Formula & Space group & measured & Theory & Remark & Result \\
\hline
Cu2Ti3O7 & P-1 & - & HSE06 & - & calculated direct gap E_g^dir 2.44 eV \\
CsPrTe2 & R-3m & - & HSE06 & 4f levels left out & calculated direct gap E_g^dir 2.61 eV \\
hexagonal BaAl2O4 & P63 & optical gap 6.5 eV (roughly, at 10 K, by ultraviolet excitation spectroscopy, on a powder) & HSE06 & - & calculated direct gap E_g^dir 5.85 eV \\
KSnSbO3 & P213 & - & r²SCAN & - & calculated direct gap E_g^dir 2.21 eV \\
magnesium tungstate & C2/m & MgWO4 (wolframite, monoclinic, P2/c): band gap 4.06 eV & HSE06 & - & calculated direct gap E_g^dir 5.93 eV; calculated band gap in the presence of spin-orbit coupling 5.88 eV \\
CNS2F5 & P-1 & - & HSE06 & - & calculated direct gap E_g^dir 4.52 eV \\
Sr3Ti4O11 & Cmmm & - & HSE06 & - & calculated direct gap E_g^dir 3.46 eV \\
La2Ta2O7Cl2 & C2/m & - & HSE06 & - & calculated direct gap E_g^dir 4.58 eV \\
Lu2WO6 & P42/mnm & - & r²SCANh & - & calculated direct gap E_g^dir 3.97 eV; crystallographic density D_x 9.02 g/cm3; ΔE vs. competing phases 73 meV/atom \\
Ba3Y2H12 & P4/mbm & - & HSE06 & - & calculated direct gap E_g^dir 3.77 eV; calculated band gap in the presence of spin-orbit coupling 3.21 eV \\
BaLaInSiO6 & F-43m & - & HSE06 & - & calculated direct gap E_g^dir 4.55 eV \\
Cs6RbSiAs7S15 & P1 & - & HSE06 & - & calculated direct gap E_g^dir 2.80 eV \\
beta-RbNdMo2O8 & - & - & HSE06 & 4f levels left out & calculated direct gap E_g^dir 5.13 eV \\
LiYMgTe3 & P6322 & - & HSE06 & - & calculated direct gap E_g^dir 2.11 eV \\
Ge11Se20F4 & P-4 & - & HSE06 & - & calculated direct gap E_g^dir 2.53 eV \\
CsLiMg2Te3 & P2221 & - & HSE06 & - & calculated direct gap E_g^dir 2.99 eV; calculated band gap in the presence of spin-orbit coupling 2.81 eV \\